Simulation summary

As measured, CdTe (P63mc) has a band gap of 1.47 eV (film, UV-Vis absorption). PBEsol0 gives hexagonal cadmium(II) telluride [#186] a calculated VBM–CBM gap of 2.26 eV.
MACE-MPA-0 (machine-learned potential) predicts that KRu2S6 [Fd-3m] (remark: without LO-TO splitting) has a maximum zone-center phonon frequency (no LO-TO splitting) of 339 1/cm.
LDA predicts that a two-dimensional crystal of TlI (thallous iodide) has an IP of 5.24 eV.
r²SCAN predicts that C2CrN2W3 [#42] has an average DOS within approximately ±0.2 eV of the Fermi level of 0.374 states/eV per atom.